ZrMoGe4 [Cmmm] was studied in OFR2, where its calculated band gap equals 0.0 eV.

Within rev-vdW-DF2, SiSSe [Cmmm] (external pressure of 2 GPa) is found to have a calculated band gap of 1.9 eV.

BaMgAsBr [P4/nmm] was studied in r²SCAN+SOC, where its calculated band gap equals 1.6 eV.

Within r²SCAN, Cu2Ga3 [P-3m1] is found to have a calculated band gap of 0.0 eV.

Within LAK, SrHg2In2 [I4/mmm] is found to have a calculated band gap of 0.0 eV.

ScNi4Au [F-43m] (+3.6% uniaxial deformation along [111]) was studied in HSE06, where its calculated band gap equals 0.0 eV.

Zr3PbO8 [C222] was studied in HSE06, where its calculated band gap equals 4.4 eV.

Within BLYP, AgGaSn [Fmmm] is found to have a calculated band gap of 0.0 eV.

Within r²SCAN-L, Cu2GeS2Te [Imm2] (-2% uniaxial strain along [010]) is found to have a calculated band gap of 0.2 eV.

PtAuCuIn [F222] was studied in HSE06, where its calculated band gap equals 0.0 eV.

Within DD-RSH-CAM, KGaGeS4 [I-4] (on the lattice of KGaSnS4) is found to have a calculated band gap of 4.6 eV.

Within rSCAN, Ni3S2 [R32] is found to have a calculated band gap of 0.0 eV. Experimentally, it has a band gap of 0 eV (a metal, no gap).

Within DD-r²SCANH+SOC, RbIF2 [P63/mmc] is found to have a calculated band gap of 5.5 eV.

Within rVV10, Pb2Sc2STe4 [R3m] is found to have a calculated band gap of 0.0 eV.

Within r²SCAN, MgRuCuSn [F-43m] is found to have a calculated band gap of 0.0 eV.

3R-ZnIn2S4 (+1% (0001) biaxial strain) was studied in r²SCAN+D3(BJ), where its calculated band gap equals 0.6 eV. Experimentally, unstrained ZnIn2S4 (R3m) has a band gap of 2.86 eV (single crystal, optical absorption at room temperature).